DFT results

When ScPb₂TaO₆ [#25] is calculated with SevenNet-l3i5 (machine-learned potential) (remark: without LO-TO splitting), the top zone-centre optical mode is 709 cm^-1. Experimentally, ScPb2TaO6 (Fm-3m) has a highest zone-centre phonon of 823 cm⁻¹ (single crystal, Raman scattering).
When ordered AlP₀.₅As₀.₅ [#160] is calculated with DFT (PBE) (remark: without LO-TO splitting), the top zone-centre optical mode is 411 cm^-1.
When wurtzite aluminum nitride is calculated with DFT (PBE) (remark: without LO-TO splitting), the top zone-centre optical mode is 705 cm^-1. Experiment gives AlN (F-43m) a highest zone-centre phonon of 646 cm⁻¹ (film, infrared spectroscopic ellipsometry).
When In3NP2 [P3m1] is calculated with PET-MAD-S 1.6 (machine-learned potential) (remark: without LO-TO splitting), the top zone-centre optical mode is 516 cm^-1.
When ordered CuTe₀.₅Se₀.₅ [#187] ((0001) in-plane biaxial strain of -3%, no out-of-plane cell relaxation) is calculated with DFT (PBE) (remark: without LO-TO splitting), the top zone-centre optical mode is 182 cm^-1.
We ran DFT (PBE) on a 2D sheet of MoSeTe (biaxial in-plane strain ε = +0.5%) (remark: without LO-TO splitting) and found that its top zone-centre optical mode is 314 cm^-1.
When InAl6 [C2/m] is calculated with PET-OMat-S (machine-learned potential) (remark: without LO-TO splitting), the top zone-centre optical mode is 306 cm^-1.
We ran optB88-vdW on LiBiCl₄ [#12] (remark: without LO-TO splitting) and found that its top zone-centre optical mode is 296 cm^-1.
We ran SevenNet-0 (machine-learned potential) on FePt [Pm-3m] (remark: not the ground state; without LO-TO splitting) and found that its top zone-centre optical mode is 163 cm^-1.
When Co2GaAl [P4/mmm] (+1.6% biaxial strain in the (100) plane) is calculated with DFT (PBE) (remark: without LO-TO splitting), the top zone-centre optical mode is 338 cm^-1.
We ran PET-OMat-S (machine-learned potential) on CsCl-type ruthenium monosilicide (+3.6% [001]/[110] shear strain) (remark: without LO-TO splitting) and found that its top zone-centre optical mode is 274 cm^-1.
When Li₇Pb₂ [#65] is calculated with DFT (PBE) (remark: without LO-TO splitting), the top zone-centre optical mode is 356 cm^-1.
When SrSc₂ZrO₆ [#123] is calculated with MACE-MPA-0 (machine-learned potential) (remark: without LO-TO splitting), the top zone-centre optical mode is 831 cm^-1.
We ran DFT (PBEsol) on wurtzite InP [P63mc] (+2% biaxial strain in the (0001) plane, other dimensions held) (remark: without LO-TO splitting) and found that its top zone-centre optical mode is 315 cm^-1. Experimentally, unstrained InP (zinc blende (B3), F-43m) has a highest zone-centre phonon of 306.9 cm⁻¹ (confocal micro-Raman).
When zinc-blende aluminum antimonide is calculated with PBE+D3(BJ) (remark: without LO-TO splitting), the top zone-centre optical mode is 317 cm^-1. When AlSb (F-43m) is measured, the highest zone-centre phonon is 319 cm⁻¹ (infrared reststrahlen reflectivity).
When lead metagermanate [#221] is calculated with DFT (PBEsol) (remark: without LO-TO splitting), the top zone-centre optical mode is 558 cm^-1.